orthorhombic Ta2Ti3NbMo10 (space group Amm2)
functional: DFT (PBEsol)
atomic volume: 15.7 Å3/atom

orthorhombic Ca2Fe2P2CN (space group Imma)
functional: HSE06 hybrid DFT
atomic volume: 14.3 Å3/atom

hexagonal Ni7Cu2 (space group P-62m)
functional: DFT (PBEsol)
atomic volume: 10.7 Å3/atom

tetragonal Pt5Zn (space group P4/mmm)
functional: r2SCAN meta-GGA
atomic volume: 14.9 Å3/atom

monoclinic MgPt2Si2 (space group C2/m)
functional: r2SCAN+SOC
atomic volume: 16.4 Å3/atom

monoclinic Nb2O5 (space group P2_1/m)
functional: rev-vdW-DF2
atomic volume: 12.7 Å3/atom
experiment: Nb2O5 (C2/c): volume 11.91 Å³/atom (diffraction)

orthorhombic Ti3Sn
functional: MACE-MPA-0 (machine-learned potential)
atomic volume: 17.9 Å3/atom

monoclinic TaRuNiSi3 (space group Cm)
functional: r2SCAN meta-GGA
atomic volume: 15.1 Å3/atom